Simulation summary

* orthorhombic In2 Ir1 La1 (space group #63): optB88-vdW (remark: doubtful: it includes the strain energy of another functional's geometry) formation energy -0.47 eV per atom
* orthorhombic Cu2 In1 Sn1 (space group #26): rVV10 (remark: doubtful: it includes the strain energy of another functional's geometry) energy relative to the Pmmn structure 38.19 meV/atom
* monoclinic O3 Sb2 (space group #14): HSE06@PBE computed smallest direct gap 3.424 eV; vs experiment: O3 Sb2 (Pccn): optical gap 3.32 eV (taking the transition as direct, at an unstated temperature, by diffuse reflectance, on a powder)
* PbSnTe2 (space group Pmm2): PET-OMat-S (machine-learned potential) volume 34.5 Å³ per atom
* Na2TlInBr4 (space group Imma): SCAN hole mass (harmonic mean over directions) 1.934 m_e
* orthorhombic Te1 V1 (space group #63), under biaxial strain of -2% in the (001) plane: GGA-PBEsol magnetic moment 0.00 μB per atom
* monoclinic Au2 Ga5 In1 Sr2 (space group #5): GAM volume 23.6 Å³ per atom
* Hg3MgSe2Te2 (space group R3m): BEEF-vdW formation energy -0.31 eV per atom